As measured, FeB (Pnma) has a volume of 8.23 Å³/atom (300 K, diffraction). According to r2SCAN, FeB (P-6m2) has a volume per atom of 8.0 A^3/atom.
According to HSE06, a neutral Pt-on-Ag antisite defect in PtAgCu6 (P4/mmm) (cell size N_atoms = 32) has a density of electronic states g(E) within roughly 0.4 eV on either side of the Fermi level of 0.189 states/eV per atom.